Calculated properties

Compound  Symmetry  Theory  Result  measured
hexagonal Mo3B2S9  P-62m  HSE06  calculated least direct gap 1.63 eV  -
monoclinic Cs3CuCoO5  C2/m  PBEsol  energy of formation -1.2 eV/atom  -
orthorhombic PdHg  Imma  r2SCAN  net moment 0.0 μB/atom  -
RbClO3  R3m  r2SCAN0  net moment 0.0 μB/atom  -
hexagonal caesium auride  P63/mmc  r2SCAN  density 6.84 g/cm³; energy above competing phases 52 meV/atom; cohesive energy 2.37 eV/atom; states at Fermi level 0.00 per eV per atom  CsAu (CsCl type, Pm-3m): density = 7.065 g/cm³
tetragonal CaIr4Zn2Ge2  I4/mmm  r2SCAN  density 12.57 g/cm³; energy above competing phases 38 meV/atom; cohesive energy 5.06 eV/atom; states at Fermi level 0.34 per eV per atom  -
tetragonal Li3Hg  P4122  r2SCAN  volume 18 Å³/atom  Li3Hg (Fm-3m): volume = 17.65 Å³/atom (diffraction)
EuAs2O4  Aea2  r2SCAN  energy of formation -1.9 eV/atom  -
BaMn5Sb4  I-4m2  r2SCAN+rVV10  volume 26 Å³/atom  -
tetragonal Li4BaCdTe4  I-4m2  PBEsol  density 4.80 g/cm³  -
MgCu4In  F-43m  r2SCAN  calculated band gap 0.0 eV  -
KZnSb  P63/mmc  optB86b-vdW  volume 31 Å³/atom  volume = 31.24 Å³/atom (diffraction)